| compound | space group | case | method | remark | result | measured |
|---|---|---|---|---|---|---|
| triclinic SiGe3N4O2 | P1 | under uniaxial strain of +0.8% in the [010] direction | MACE-MPA-0+D3(BJ) (machine-learned potential) | - | energy relative to the unstrained cell 0.397 meV/atom; uniaxial stress, positive in tension 1.151 GPa | - |
| monoclinic TaNb3AsP3 | Cm | +2% (001) biaxial strain | CHGNet 0.3.0 (machine-learned potential) | - | volume 17 Å³ per atom | - |
| Ta2Nb2WC5 | Imm2 | - | GGA-PBEsol | - | density of states within about 0.2 eV of the Fermi level 0.394 states/eV per atom | - |
| tetragonal Zr3GeO8 | I-42m | - | GGA-PBEsol | - | energy of formation -3.1 eV per atom | - |
| monoclinic SnSi5C6 | Cm | under uniaxial strain of +1.5% in the [001] direction | GFN1-xTB (tight binding) | - | mean electron mass 0.72 electron masses | - |
| β-Si3N4 | P6_3/m | initialized in the P63/m phase | GGA-PBEsol | - | volume 11 Å³ per atom | volume = 10.42 Å³/atom (diffraction) |
| tetragonal CaRuO2Se | P4/mmm | - | LDA | - | density of states within about 0.2 eV of the Fermi level 0.500 states/eV per atom | - |
| monoclinic cesium potassium iron oxide (Cs5KFe2O5) | Cm | - | PBE+U | - | net moment 0.0 μB per atom | - |
| monoclinic zirconium titanium silicide (ZrTiSi2) | P2_1/m | +0.5% (010) biaxial strain | MACE-MPA-0 (machine-learned potential) | - | volume 16 Å³ per atom | - |
| tetragonal lead titanium tin oxide (Pb3Ti2SnO9) | P4mm | -2.4% (001) biaxial strain | r²SCAN | - | strain normal to the (001) plane 9.001 % | - |
| BiSbGa2Te6 | - | sheet, +1.5% biaxial strain in its plane | HSE06@PBE | - | computed band gap 0.9 eV | - |
| orthorhombic yttrium rhenium osmium silicide (YReOs2Si2) | Cmmm | - | GGA-PBE | - | volume 17 Å³ per atom | - |
| 4H-SiC | P63mc | -0.75% biaxial strain in the (0001) plane | GGA-PBE | without LO-TO splitting | top optical phonon 902 cm⁻¹ | unstrained SiC (3-layer polytype, F-43m): highest zone-centre phonon = 795 cm⁻¹ (Raman) |
| trigonal Hf4ZrS2Se8 | P-3m1 | under 6 GPa pressure | PBE+D3(BJ) | - | volume 21 Å³ per atom | - |
| VSe | Cmcm | - | r²SCAN | - | volume 18 Å³ per atom | VSe (P63/mmc): volume = 16.59 Å³/atom (diffraction) |
| tetragonal In2PSb | P-4m2 | - | LDA | doubtful | elastic constant C44 33.52 GPa; Poisson's ratio (Hill average) 0.312; Vickers hardness (empirical estimate) 3.748 GPa; longitudinal speed of sound in a polycrystal 4.051 km/s; transverse speed of sound in a polycrystal 2.116 km/s; elastic Debye temperature 230.4 K | - |
| Cd2Ta2O7 | Fd-3m | +1.5% biaxial strain in the (001) plane | HSE06@PBE | - | computed smallest direct gap 3.922 eV | - |
| trigonal Cd2HgS2Se | P3m1 | - | GGA-PBEsol | - | volume 26 Å³ per atom | - |
| triclinic BaFe2P2O8 | P-1 | under uniaxial strain of +0.8% in the [010] direction | r²SCAN | - | net moment 0.6 μB per atom | - |
| orthorhombic Ta-W compound TaW | Cmmm | under biaxial strain of +2.4% in the (001) plane, other dimensions fixed | rev-vdW-DF2 | - | density of states within about 0.2 eV of the Fermi level 0.772 states/eV per atom; mean Fermi velocity 6.208 10⁵ m/s; energy relative to the unstrained cell 30.86 meV/atom; mean in-plane stress, positive in tension 11.53 GPa | - |
| trigonal PdTeSe | P3m1 | - | rev-vdW-DF2 | - | volume 23 Å³ per atom | - |
| hexagonal Co-Zn compound CoZn | P-6m2 | - | GGA-PBEsol | - | computed band gap 0.0 eV | - |
| W2Se3Te | - | atomically thin sheet, uniaxial ΔL/L0 = +1.5% along the in-plane direction orthogonal to a shortest lattice vector | GGA-PBEsol | doubtful | ionization potential 5.2 eV | - |
| anti-CdCl2-type Cs2O | - | - | r²SCAN | - | lattice constant a 4.204 Å; lattice constant c 20.21 Å; density 4.539 g/cm³; mean distance to the nearest neighbour 2.860 Å; shortest distance from Cs to its first shell of neighbours 2.860 Å; longest distance from Cs to its first shell of neighbours 2.860 Å | a = 4.256, c = 18.99 Å (anti-CdCl2 type, single crystal, single-crystal X-ray diffraction), density = 4.65 g/cm³ (hexagonal, 298 K) |
| rhombohedral manganese zirconium titanium oxide (Mn2ZrTiO6) | R3 | under biaxial strain of +3.6% in the (0001) plane, other dimensions fixed | HSE06 | not the ground state | net moment 1.0 μB per atom | - |
| tetragonal Ti-Ru-Ir-Al compound TiRuIrAl | P4mm | under 6 GPa pressure | LDA | - | volume 13 Å³ per atom | - |
| orthorhombic Na-Sn compound Na9Sn4 | Cmcm | +1% (001) biaxial strain | PET-MAD-S 1.6 (machine-learned potential) | - | energy relative to the unstrained cell 0.952 meV/atom; mean in-plane stress, positive in tension 0.534 GPa | - |
| tetragonal yttrium scandium nitride (YSc4N5) | I4/m | +2% (110) biaxial strain | PET-MAD-S 1.6 (machine-learned potential) | - | energy relative to the unstrained cell 11.57 meV/atom; mean in-plane stress, positive in tension 7.490 GPa | - |
| monoclinic Ge3Sn3N8 | Pm | - | GGA-PBE | doubtful | hole mass (harmonic mean over directions) 1.719 m_e | - |
| Ni | - | - | SevenNet-l3i5 (machine-learned potential) | - | shear modulus (Hill average) 85.91 GPa; Young's modulus (Hill average) 227.6 GPa; elastic constant C11 282.9 GPa; elastic constant C12 183.3 GPa; elastic constant C44 123.8 GPa | shear modulus = 78 GPa (approximate value), Young's modulus = 199.5 GPa (fcc), C11 = 246.5 GPa (cubic, single crystal, 298 K), C12 = 153 GPa (fcc, 300 K), C44 = 124.2 GPa (fcc) |
| tetragonal hafnium zirconium nitride (HfZrN2) | P4/mmm | under uniaxial strain of -1% in the [100] direction | SevenNet-0 (machine-learned potential) | without LO-TO splitting | top optical phonon 378 cm⁻¹ | - |
| hexagonal tungsten molybdenum telluride (WMoTe4) | P-6m2 | under biaxial strain of +3% in the (0001) plane, other dimensions fixed | LDA | - | energy relative to the unstrained cell 24.00 meV/atom; mean in-plane stress, positive in tension 4.997 GPa | - |